Computed values

At the HSE06 level, BeCd5Se2Te4 [#156] shows a calculated electronic band gap of 1.1 eV. According to HSE06, Ta2Nb3CN4 [#156] has a calculated electronic band gap of 0.0 eV. At the r²SCAN level, GaAlB2N4 [R3m] (-1% biaxial strain in the (0001) plane) shows a calculated electronic band gap of 3.1 eV. According to HSE06, zinc-blende LiCl has a calculated electronic band gap of 7.4 eV. Experiment gives LiCl (NaCl structure, Fm-3m) a band gap of 9.4 eV. According to PBEsol, L12 Ni3Ge (-4.5% biaxial strain in the (111) plane, other dimensions held) has a calculated electronic band gap of 0.0 eV. According to DSH+SOC, Rb2NaTlI4 [#10] has a calculated electronic band gap of 5.0 eV. According to LDA+SOC, WC-type MoN (+2.4% shear strain between [11-20] and [0001]) has a calculated electronic band gap of 0.0 eV. Measurements on unstrained MoN (P63mc) find a band gap of 0 eV (a metal, no gap). According to vdW-DF, InAlO3 [#155] has a calculated electronic band gap of 2.7 eV. At the HSE06 level, GaAl3As4 [#156] shows a calculated electronic band gap of 1.9 eV. When Ga0.25Al0.75As (alloy, F-43m) is measured, the band gap is 2.0 eV (300 K, indirect, Schottky barrier photoresponse). According to HSE06, HfPt2Au [#139] (-0.5% biaxial strain in the (001) plane) has a calculated electronic band gap of 0.0 eV. At the r²SCAN level, Ca4PCl5 [#12] (+2% uniaxial strain along [100]) shows a calculated electronic band gap of 2.3 eV. At the B3PW91 level, AlInSb2 [P-4m2] shows a calculated electronic band gap of 1.5 eV. At the B1WC level, BaBi2O4 [C2/m] (at 6 GPa) shows a calculated electronic band gap of 3.5 eV. According to HSE12s+SOC, LaGaOSe2 [Pbcm] has a calculated electronic band gap of 2.5 eV. According to PBEsol, ScY2AlN4 [#166] has a calculated electronic band gap of 0.2 eV. At the HSE06 level, kotulskite (PdTe) (-0.75% uniaxial strain along [0001]) shows a calculated electronic band gap of 0.0 eV. As measured, unstrained PdTe (NiAs type, P63/mmc) has a band gap of 0 eV (a metal, no gap). According to B3PW91, Cd2Hg2S3Te [Pm] (remark: doubtful: the run may have ended in a false, metastable or unconverged electronic or spin state) has a calculated electronic band gap of 0.2 eV. At the HISS level, Nb2Ru [I4/mcm] shows a calculated electronic band gap of 0.0 eV. At the DD-RSH-CAM level, Cs2Li4LaAcAs4 [#12] shows a calculated electronic band gap of 1.7 eV. According to HSE06, Sr2Al3Ge [P-6m2] has a calculated electronic band gap of 0.0 eV. At the HSE06 level, SrPdCd4 [#216] shows a calculated electronic band gap of 0.0 eV. According to HSE06, In2Al3GaAs4P2 [Cm] (at 2 GPa) has a calculated electronic band gap of 1.5 eV. According to r²SCAN, MgTaNi2 [#123] has a calculated electronic band gap of 0.0 eV. According to MS-B86bl, La3C2 [#164] has a calculated electronic band gap of 0.0 eV. According to GW (G₀W₀@HSE06), Mg3STe2 [#44] has a calculated electronic band gap of 3.7 eV. According to r2SCAN+SOC, Ca2MgZnGa4Al2 [C222] has a calculated electronic band gap of 0.0 eV. At the HSE06 level, famatinite Cu3SbS4 [I-42m] (+2.4% biaxial strain in the (100) plane, other dimensions held) (remark: doubtful) shows a calculated electronic band gap of 0.7 eV. Measurements on unstrained Cu3SbS4 (famatinite, I-42m) find a band gap of 0.74 eV (298 K). At the HSE06 level, Nb2WB6 [#166] (on the lattice of Mo2WB6) shows a calculated electronic band gap of 0.0 eV. At the HSE06 level, BaV2O6 [C222] shows a calculated electronic band gap of 4.5 eV. At the LC-ωPBE level, Ca3CdF4Cl4 [Pm] shows a calculated electronic band gap of 11.3 eV. According to PBEsol+DMFT, Mg2Ni3Si [R-3m] has a calculated electronic band gap of 0.0 eV. According to r2SCAN+SOC, Heusler ScPd2Sn has a calculated electronic band gap of 0.0 eV. In the lab, it shows a band gap of 0 eV (BiF3 type, a metal, no gap).